Compound	Space group	Functional	Result	observed
Au2 Ba1 P4	Fddd, no. 70	r²SCAN	CBM effective mass 0.41 m_0	-
Mo2 Nb1 Zr1	P4/mmm, no. 123	r²SCAN	interband imaginary permittivity ε″ at 0.5 eV 80; interband imaginary permittivity ε″ at 0.75 eV 53; interband imaginary permittivity ε″ at 1 eV 35; interband imaginary permittivity ε″ at 1.25 eV 31; interband imaginary permittivity ε″ at 1.5 eV 17; interband imaginary permittivity ε″ at 2 eV 17	-
α-Sn2P2O7	-	r2SCAN+SOC	valence-band spin-splitting energy 0.00 meV; spin-splitting coefficient αVB 0.00 eV Å; CB spin splitting 0.00 meV; coefficient α of the linear-in-k spin splitting in the conduction band 0.00 eV Å	-
Co1 Hf6 Sn2	P-62m, no. 189	r²SCAN	theoretical Eg (with SOC) 0.00 eV	-
Rb2Co(SO4)2·6H2O Tutton's salt	-	HSE	theoretical Eg^dir 5.13 eV	-
C3 Fe1 O3 Se1	P-1, no. 2	r2SCAN+rVV10	mean atomic volume 16.4 Å³/atom	volume = 17.62 Å³/atom (diffraction)
Ge2 Mn1 Ti6	P-62m, no. 189	r²SCAN	Ti 3d partial density of states at the Fermi level per eV per Ti atom 0.94; Mn 3d partial density of states at the Fermi level per eV per Mn atom 0.48; Ge 4s partial density of states at the Fermi level per eV per Ge atom 0.007; Ge 4p partial density of states at the Fermi level per eV per Ge atom 0.14	-
Ba1 O6 Pt1 Sb1	P312, no. 149	r²SCAN	relative change in magnetic moment per unit volumetric strain, (dM/M)/(dV/V) 0.04; bulk modulus B 89.9 GPa	-